Computed values

BiNa3, film with its surfaces parallel to the (10-10) planes, about 9 Å thick, with Li for the outermost Na by LDA → electron affinity 3.13 eV
Fe3Mn (P4/mmm, no. 123), neutral iron monovacancy (next to 8 Fe), 32-atom cell by PBEsol → density of states within about 0.4 eV of the Fermi level 1.313 states/eV per atom, spin polarisation near the Fermi level 39.95 %, net spin moment of the cell 55.07 μB, largest spin moment on one atom 2.018 μB
rocksalt TiN (Fm-3m, no. 225), neutral native nitrogen interstitial, 32-atom cell by AM05 → density of states within about 0.4 eV of the Fermi level 0.386 states/eV per atom
KMo2AgC2 (P-6m2), neutral C vacancy, 24-atom cell by PBE → density of states within about 0.4 eV of the Fermi level 0.679 states/eV per atom
ordered Hf0.25Zr0.5Ti0.25N (Pmm2, no. 25), bismuth dopant on a zirconium site (site 2 of 2), 12.5% Bi by LDA → density of states within about 0.4 eV of the Fermi level 0.349 states/eV per atom
RhLi4H4 (I4/m, no. 87), nitrogen dopant on a hydrogen site, 1 in 16 by PBEsol → substitution energy 0.07 eV
SnSSe (P63mc, no. 186), neutral native sulfur interstitial, under +1.6% of biaxial strain in the (0001) plane (on the ordered crystal's own axes), 24-atom cell, from the pure elements by PBE+D3 → formation energy 1.09 eV
In2Al3As5 (Imm2) by PBE (remark: doubtful: it includes the strain energy of another functional's geometry) → formation energy -0.37 eV/atom
W2CuLi2O8 (P-1, no. 2) by LDA+U → largest spin moment on one atom 0.703 μB [measured: ordered moment = 0.65 μB (for Cu, at 1.5 K, by neutron diffraction, on a polycrystal)]
ordered Mg0.25Cd0.25Zn0.5S (Pm, no. 6), neutral sulfur monovacancy (next to 1 Cd, 2 Mg and 1 Zn), 32-atom cell, from the pure elements by PBEsol (remark: doubtful: it includes the strain energy of another functional's geometry) → formation energy 3.67 eV
CuZrSiAs(100) surface (P4/nmm, no. 129), 7.3 Å film by PET-MAD-S 1.6 (machine-learned potential) → surface energy 1.73 J/m2
B20 MnSi (P213, no. 198) by PBE → density of states within about 0.2 eV of the Fermi level 0.618 states/eV per atom, spin polarisation near the Fermi level -51.83 %, largest spin moment on one atom 0.995 μB [measured: ordered moment = 0.4 μB (cubic B20, for Mn, 0 K)]